monoclinic B5C36N5 in Cm
functional: HSE06
calculated energy gap: 0.00 eV

monoclinic CuFe2Cl6 in Cc
functional: derived from the RPA on the spins' coupling (on r2SCAN+U's orbitals)
RPA stabilisation of the most favourable antiparallel state with respect to the ferromagnet: 9 meV per magnetic atom

orthorhombic ScAlTiO5 in Pnnm
functional: r2SCAN
calculated energy gap: 2.95 eV

AuHfTiO5 in Pbcn
functional: HSE06
V/N: 12.7 Å³/atom

orthorhombic aluminium arsenate in Cmmm
functional: SCAN
calculated smallest valence-to-conduction band separation at the same k-point: 2.22 eV

tetragonal MgNb3Fe2Co2Al16 in P4/mmm
functional: r2SCAN
net spin moment: 0.00 μ_B/atom

Y2CrO6 in Pc
functional: r2SCAN
V/N: 13.0 Å³/atom

TiTcO4 in P-421m
functional: HSE06
calculated smallest valence-to-conduction band separation at the same k-point: 2.28 eV

monoclinic Li9MnFe6(PO4)8 in Pm
functional: r2SCAN+U
formation energy per atom: -2.40 eV/atom

monoclinic Rb2CuPd2S4 in C2/m
functional: HSE06
calculated smallest valence-to-conduction band separation at the same k-point: 1.59 eV

monoclinic Ta3Ni2Ga in C2/m
functional: r2SCAN
formation energy per atom: -0.32 eV/atom

trigonal ScIn3Se6 in P3m1
functional: r2SCAN+rVV10
theoretical density: 5.33 g cm⁻³
E_hull (compound itself excluded from the hull): 12 meV atom⁻¹
cohesive energy: 3.82 eV/atom

monoclinic Al2RhO5 in C2/c
functional: r2SCAN
calculated energy gap: 0.07 eV

MgPo in Fm-3m
functional: the relaxation of a second structure type (r2SCAN)
DFT bandgap difference (zinc blende minus original structure): 1.27 eV
volume difference of the zinc-blende polymorph relative to the original structure: 27.8 %

orthorhombic Ag2InGe in Cmcm, spin-paired calculation
functional: r2SCAN
calculated energy gap: 0.00 eV

RbBC8 in P-62m
functional: r2SCAN
theoretical density: 2.26 g cm⁻³
E_hull (compound itself excluded from the hull): 20 meV atom⁻¹
cohesive energy: 6.88 eV/atom

tetragonal TiIn2C in P4/nmm
functional: r2SCAN
formation energy per atom: -0.31 eV/atom

cubic Cs2AgScF6(100) slab in Fm-3m
functional: r2SCAN
surface energy γ: 0.38 J/m²

Sr2N in R-3m
functional: r2SCAN+rVV10
bulk modulus B0: 28 GPa
measured: bulk modulus = 33 GPa (synchrotron powder XRD in a diamond-anvil cell at room temperature)

hexagonal TiTaMn4 in P6_3mc, double counting: fixed, bands: pbesol, kelvin: 600
functional: PBEsol+DMFT at 600 K with a fixed double counting, paramagnetic
DMFT-calculated electronic gap of the paramagnet: 0.0 eV
mass renormalisation factor within DMFT: 1.87
γ_DMFT per f.u.: 53.3 mJ/(mol K²)
long-time μ_loc (DMFT): 1.01 Bohr magnetons
instantaneous local moment from dynamical mean-field theory: 2.3 Bohr magnetons

tetragonal Mg7B in I4/mmm
functional: r2SCAN
V/N: 20.9 Å³/atom

TbInSiO5 in C2/c
functional: r2SCAN
V/N: 12.3 Å³/atom

spinel tricobalt tetraselenide
functional: r2SCAN
theoretical density: 6.58 g cm⁻³
E_hull (compound itself excluded from the hull): -21 meV atom⁻¹
cohesive energy: 3.81 eV/atom
measured: density = 6.17 g/cm³ (bornhardtite)

tetragonal iron digermanide in P4/mmm
functional: PBEsol
remark: the magnetic order is undecided
largest atom-resolved magnetic moment: 0.17 Bohr magnetons
net magnetization: 0.04 T
abs((N_↑ − N_↓)/(N_↑ + N_↓)) at EF: 35 %
lowest energy among non-FM spin configurations, referenced to FM: 2 meV per magnetic atom
measured: FeGe2 (tetragonal Al2Cu type, I4/mcm): ordered moment = 1.2 μB (for Fe)